Calculated properties

crystal & symmetry & case & lab value & theory & remark & result \\
\hline
ZnSiN2 & R3m, rhombohedral & -0.5% biaxial strain parallel to (10-10) & - & r²SCAN+rVV10 & - & theoretical lowest direct bandgap 1.170 eV \\
AlGa2LuO6 & R-3, rhombohedral & - & - & DSH & - & theoretical lowest direct bandgap 6.723 eV \\
ordered PbSe0.5Te0.5 & P4/nmm, tetragonal & +2.4% biaxial strain parallel to (001) & unstrained PbSe0.5Te0.5 (alloy, Fm-3m): band gap = 0.3 eV (300 K, optical gap) & HSE06 & - & theoretical lowest direct bandgap 0.957 eV; avg. in-plane stress (+ = tension) 2.594 GPa \\
AlBN2 & Pm, monoclinic & -0.75% biaxial strain parallel to (100) & - & LDA & - & theoretical lowest direct bandgap 3.020 eV \\
HfKO3 & C2/m, monoclinic & - & - & HSEsol+SOC & - & theoretical lowest direct bandgap 5.726 eV \\
SiGe2 & Imm2, orthorhombic & - & - & HSE06 & - & theoretical lowest direct bandgap 1.623 eV \\
NbInO4 & C2/m, monoclinic & - & - & HSE06 & - & theoretical lowest direct bandgap 5.377 eV \\
BeZn3Te4 & P-4m2 & -2.4% biaxial strain in the (100) plane & - & r2SCAN & - & theoretical lowest direct bandgap 1.966 eV \\
GaLa3O6 & Cmc21, orthorhombic & at p = 12 GPa & - & HSE06 & - & theoretical lowest direct bandgap 5.852 eV \\
Sr4GeTe5 & I4/mmm, tetragonal & - & - & GW (G₀W₀@HSE06) & - & theoretical lowest direct bandgap 1.676 eV \\
ZrCa6Se8 & Fm-3m, cubic & (001) biaxial strain, ε_∥ = -2.25%, ε_⊥ = 0 & - & HSE06 & - & theoretical lowest direct bandgap 2.455 eV; strain energy per atom 10.78 meV/atom; avg. in-plane stress (+ = tension) -2.983 GPa \\
MgCN2 & P63/mmc & -3.6% uniaxial strain along [1-100] & - & HSE06 & - & theoretical lowest direct bandgap 5.249 eV; strain energy per atom 6.501 meV/atom; axial stress under uniaxial loading (tensile positive) -5.140 GPa \\
Ba2MgS2Br2 & I4/mmm & - & - & r2SCAN & - & theoretical lowest direct bandgap 3.333 eV \\
roquesite (InCuS2) & - & (001) biaxial strain, ε_∥ = +3%, ε_⊥ = 0 & unstrained InCuS2 (chalcopyrite, I-42d): band gap = 1.55 eV (direct) & evGW0@r²SCAN & - & theoretical lowest direct bandgap 0.322 eV \\
Hf3PbO8 & Immm & -3% biaxial strain in the (001) plane & - & HSE06 & - & theoretical lowest direct bandgap 3.534 eV \\
ZrSe2 & R-3m, rhombohedral & at p = 2 GPa & ZrSe2 (P-3m1) at ambient pressure: smallest direct gap = 1.61 eV & HSE06+D3(BJ) & - & theoretical lowest direct bandgap 1.726 eV \\
AlGeO3 & P-31m, trigonal & at p = 5 GPa & - & GW (G₀W₀@r²SCAN) & - & theoretical lowest direct bandgap 6.657 eV \\
CdLiTeI & R3m, rhombohedral & - & - & HSE06 & - & theoretical lowest direct bandgap 2.264 eV \\
WTa2HfO10 & P4mm, tetragonal & - & - & r²SCAN0 & - & theoretical lowest direct bandgap 4.376 eV \\
GaIrTaLi & F-43m, cubic & - & - & PBEsol & - & theoretical lowest direct bandgap 1.494 eV \\
ordered MgSe0.5Te0.5 & P3m1, trigonal & - & - & GW (G₀W₀@PBEsol) & - & theoretical lowest direct bandgap 3.027 eV \\
Nb2TaS6H3 & Cm, monoclinic & lattice fixed to that of TaNb2Se6H3 & - & DSH & - & theoretical lowest direct bandgap 2.663 eV \\
Zn2CdSe3 & P3m1, trigonal & - & - & HSE06 & - & theoretical lowest direct bandgap 1.847 eV \\
Ge2In2STe4 & P-3m1, trigonal & lattice fixed to that of Sn2In2STe4 & - & SCAN+rVV10 & doubtful: the gap is so narrow that the bands may be crossed or inverted & theoretical lowest direct bandgap 0.393 eV \\